Crystal; Space group; System; Method; Remark; Result; observed
SnTi5Hf5CoYCa3O28; P1; -; r²SCAN+rVV10; -; calculated band gap E_g 1.94 eV; -
PbCa2; Pnma; -; r²SCAN+rVV10; -; calculated direct gap E_g^dir 0.22 eV; band gap = 0.46 eV (temperature dependence of resistivity)
(20-21) Ag3Sr6TlTe14 surface; P63/mcm; -; r²SCAN+rVV10; may be polar; surface energy σ 0.53 J m⁻²; -
ordered Mg0.25Zn0.75Sb; P21; temperature: 900, bands: hse06, carriers: holes, doping: 19; r²SCAN's bands fitted to HSE06's (with spin-orbit coupling); -; band gap used in the calculation (HSE06 with spin-orbit coupling) 0.62 eV; -
Fe3RbTe3; P21/m; -; r2SCAN; -; mean atomic volume 26.2 Å³ per atom; -
WCu3SbTe3; R3m; temperature: 900, bands: hse06, carriers: electrons, doping: 19; AMSET without the carriers' screening of phonons (r²SCAN's bands fitted to HSE06's, with spin-orbit coupling); -; "AMSET-calculated electron mobility μ_e at 900 K 13 cm2/V·s; electron drift mobility along the second-best axis at T = 900 K from AMSET 13 cm2/V·s; Fröhlich scattering fraction for electrons in the impurity-free crystal at 900 K 74 %; inverse electron lifetime due to polar phonons in the impurity-free crystal at 900 K 54.6 per ps; AMSET-calculated mobility at 900 K for an electron concentration of 10¹⁹ cm⁻³ 10 cm2/V·s; electrical conductivity at an electron concentration of 10¹⁹ cm⁻³ and 900 K (AMSET) 18 S/cm"; -
γ'-MoC; -; -; r2SCAN; -; "G 140 GPa; E 371 GPa"; -
KCsCl; R3m; -; vdW-DF3-opt2; -; "mass density 2.24 g cm⁻³; signed distance to the hull of all other phases (positive above) 93 meV per atom; electronic density of states at the Fermi level N(E_F) 0.37 per eV per atom"; -